Simulation summary

A neutral N interstitial in SiGe2N4 [I-42d] (28-atom cell, from the pure elements) was studied in r²SCAN+D3(BJ) (remark: doubtful: it includes the strain energy of another functional's geometry), where its defect formation energy equals 4.34 eV.
The (10-10) surface of LiSbTe2 [P-3m1] (3.7 Å film) was studied in DFT-PBEsol, where its E_surf equals 0.46 J m⁻².
Within HSE06@PBE, neutral O at an interstitial site in Ga₂AlAs₃ [Cm] (30-atom supercell) is found to have a theoretical widest gap in the density of states around EF of 1.928 eV and a theoretical energy gap between occupied and unoccupied states of 1.928 eV.
Within DFT-PBE, a Bi substitutional on Ge in beta-molybdenum digermanide (1 out of 18) is found to have a unit cell dimension a of 3.360 Å, a cell parameter along the c axis of 8.403 Å, an average distance from the dopant site to its 10 nearest neighbors of 2.842 Å and a relative change in volume per atom of 3.020 %.
an ordered KCl₀.₅I₀.₅(112̄0) slab [R3̄m] (11.4 Å thick) was studied in PBEsol+D3(BJ) (remark: doubtful: it includes the strain energy of another functional's geometry), where its E_surf equals 0.37 J m⁻².
A Sn substitutional on Al in LaNi₄Al [P6̄m2] (1 out of 6) was studied in DFT-PBEsol, where its substitutional energy equals 0.59 eV.
SnGeW2O10 [Pm] was studied in DFT-PBE, where its crystallographic density Dx equals 4.699 g/cm3, its mean nearest-neighbour distance equals 1.864 Å, its unit cell dimension a equals 6.146 Å, its lattice parameter b equals 3.755 Å, its cell parameter along the c axis equals 11.08 Å and its conventional-cell β equals 96.46 deg.
Within DFT-PBE, GaAlS₃ [C2/m] is found to have an electron effective mass m* of 0.17 m_0.
Within HSE06@PBE, ordered CdS₀.₅Se₀.₅ [P4̄m2] (at a (001) biaxial strain of +3%) is found to have a theoretical widest gap in the density of states around EF of 1.512 eV and a theoretical energy gap between occupied and unoccupied states of 1.512 eV.
Se substituting for Cl (site 4 of 4) in HfTiCl8 [P2] (1 in 24) was studied in PBE+D3(BJ), where its net spin magnetic moment per cell equals 1 Bohr magnetons and its maximum local spin moment equals 0.472 Bohr magnetons.
Within DFT-r2SCAN, a sheet of SnSTe [P3m1] (1 layer) is found to have a density of states within about 0.2 eV of the Fermi energy of 0.299 states/eV per atom.
Within SCAN, a free-standing 2D crystal of 2H-tantalum disulfide (thickness of 4 layers) is found to have a density of states within about 0.2 eV of the Fermi energy of 0.720 states/eV per atom.
The (11-20) surface of Ba2OS [P3m1] (9.2 Å film) was studied in revTPSS, where its electron affinity χ equals 1.47 eV.
An As substitutional on S (next to 3 Hg and 1 Zn) in ordered Mg₀.₂₅Hg₀.₂₅Zn₀.₅S [P3m1] (1 out of 16) was studied in DFT-HSE06, where its theoretical energy gap between occupied and unoccupied states equals 0.000 eV.
Ag₃In₂BiO₆ [C2/m] was studied in DFT-PBEsol (remark: doubtful), where its mh* (harmonic average over directions) equals 1.385 m_0.
Within TPSS, ordered TiVSi₁.₅Ge₀.₅ [Fmm2] (remark: doubtful: it includes the strain energy of another functional's geometry) is found to have an E_f of -0.44 eV per atom.
CaFe₂PAs [I4mm] was studied in DFT (LDA), where its softest optical mode frequency at q = 0 (negative if unstable) equals 193.1 1/cm.
Within DFT-PBE, Ta substituting for Nb in a sheet of NbWS4 (1 in 6) (remark: doubtful: it includes the strain energy of another functional's geometry) is found to have a substitutional energy of 0.08 eV.
The (11-20) surface of KMgAs [P63mc] (4.5 Å film) was studied in revTPSS, where its electron affinity χ equals 1.73 eV.
a ThNi(100) slab [Pnma] (6.9 Å thick) was studied in DFT-PBEsol, where its E_surf equals 1.65 J m⁻².
Within revTPSS, neutral Ge on the Si site in ordered MgGe₀.₅Si₀.₅N₂ [Pc] (32-atom supercell, elemental reference states) (remark: doubtful: it includes the strain energy of another functional's geometry) is found to have a defect formation energy of 2.63 eV.
ordered NiGe₀.₅Si₀.₅ [Pmc2₁] was studied in DFT (LDA), where its mean atomic volume equals 12.2 A^3/atom.
Within DFT (LDA), a free-standing 2D crystal of ordered MoS₁.₅Se₀.₅ [P2₁/m] (thickness of 2 layers) (remark: doubtful) is found to have an electron effective mass m* of 0.63 m_0.
Within SCAN, neutral Mg on the Ti site in MgB₂TiO₆ [R3̄] (40-atom supercell) is found to have a net spin magnetic moment per cell of 2 Bohr magnetons and a maximum local spin moment of 0.182 Bohr magnetons.
Within DFT-PBE, a cubic lithium iodide(110) slab (4.3 Å thick) is found to have a valence band maximum below the vacuum level of 6.11 eV. Experimentally, LiI (Fm-3m) has an ionisation energy of 7.3 eV (photoemission threshold).
high tridymite (silica) was studied in rigid-ion Morse (force field), where its mean atomic volume equals 17.0 A^3/atom. Experiment gives it a volume of 15.23 Å³/atom (diffraction).
Within AM05, an ordered Sr₀.₅Ca₀.₅(110) slab [P4/mmm] (17.3 Å thick) is found to have a work function φ of 2.53 eV.
ScFeCl₆ [R3] was studied in DFT (LDA), where its bulk modulus K equals 22 GPa.
an antifluorite magnesium silicide(110) slab (8.9 Å thick) was studied in PBE+D3(BJ) (remark: doubtful: it includes the strain energy of another functional's geometry), where its E_surf equals 1.05 J m⁻².
Within rVV10, the (110) surface of InAlP2 [Pmc21] (10.4 Å film) is found to have a theoretical Eg^dir of 1.394 eV. In the lab, Al0.5In0.5P (alloy, F-43m) shows a smallest direct gap of 2.61 eV (film, 6e+17 carriers per cm³, p-type cladding layer in laser structure, photoreflectance).
As substituting for Se in Sn2S3Se [P3m1] (1 in 4) was studied in PBE+D3(BJ), where its unit cell dimension a equals 3.690 Å, its cell parameter along the c axis equals 11.89 Å, its average distance from the dopant site to its 3 nearest neighbors equals 2.729 Å and its relative change in volume per atom equals -0.321 %.
Within PBE+D3(BJ), an ordered Ga₀.₂₅Al₀.₇₅As₀.₇₅Sb₀.₂₅(010) slab [Cm] (8.1 Å thick) is found to have a valence band maximum below the vacuum level of 5.00 eV.